Calculated properties

Calculations on C5H11NO5 (space group Cc) with HSE06+D3 yield a distance from hydrogen to the furthest atom in its first coordination sphere of 1.092 Å. With DFT-r2SCAN, we obtain for Ru2Co2Ag (space group I4mm) (on the lattice of Ru2Co2Cu) a N(E) within ~0.2 eV of E_F of 0.914 states/eV per atom, a spin polarization ratio near the Fermi energy of -20.49 % and a largest atomic spin magnetic moment of 1.762 Bohr magnetons. Calculations on tantalum (space group Cccm) with DFT-r2SCAN yield an atomic volume of 18.4 A^3/atom. When Ta (P-421m) is measured, the volume is 18.34 Å³/atom (diffraction). Calculations on Pb7Se3Te4 (space group R3m) with vdW-DF-C09 (remark: doubtful: it includes the strain energy of another functional's geometry) yield an E_form of -0.49 eV per atom. Calculations on cesium mercury scandium chloride (CsHgScCl6) (space group P312) with GW (G0W0@HSE06) yield a theoretical band gap of 5.57 eV. With PBEsol+D3(BJ)-ATM, we obtain for delafossite LaCuO2 (space group R-3m) (+1.6% biaxial strain in the (10-10) plane) a theoretical direct band gap of 2.431 eV. With DFT-PBEsol, we obtain for TiSi3O8 (space group Cmmm) (remark: without LO-TO splitting) a maximum zone-center phonon frequency (no LO-TO splitting) of 897 1/cm. With MACE-MPA-0 (machine-learned potential), we obtain for CoPt2Ge4 (space group C2/m) an atomic volume of 16.6 A^3/atom. With DFT (LDA), we obtain for intermetallic Sc5Cu4Al (space group P4/mmm) (remark: doubtful: it includes the strain energy of another functional's geometry) an E_form of -0.29 eV per atom. With PBEsol+DMFT, we obtain for intermetallic MnPt9Au2 (space group P4/mmm) (+1.5% biaxial strain in the (100) plane) a theoretical band gap of 0.00 eV. With WC, we obtain for Ga2NP (space group Pmn21) an atomic volume of 15.7 A^3/atom. Calculations on Ge2Bi2Te5 (space group P1) (P1 order with 56% unlike pairs) with DFT-PBEsol yield an atomic volume of 31.3 A^3/atom. With rVV10, we obtain for C14H12N2O4 (space group P-1) (-1.6% biaxial strain in the (001) plane) (remark: doubtful: the cell isn't fully relaxed) a theoretical band gap of 2.81 eV. With DFT-r2SCAN, we obtain for Ta2Au (space group C2/m) (on the lattice of V2Au) a Debye temperature Θ_D from the average sound velocity of 250.2 K. With optB86b-vdW, we obtain for intermetallic TiZnPb2 (space group P4/mmm) (remark: doubtful) a mean Fermi speed of 4.682 10⁵ m/s. Calculations on intermetallic Ca2LaIn9 (space group I4/mmm) with rVV10+U yield a N(E) within ~0.4 eV of E_F of 0.520 states/eV per atom.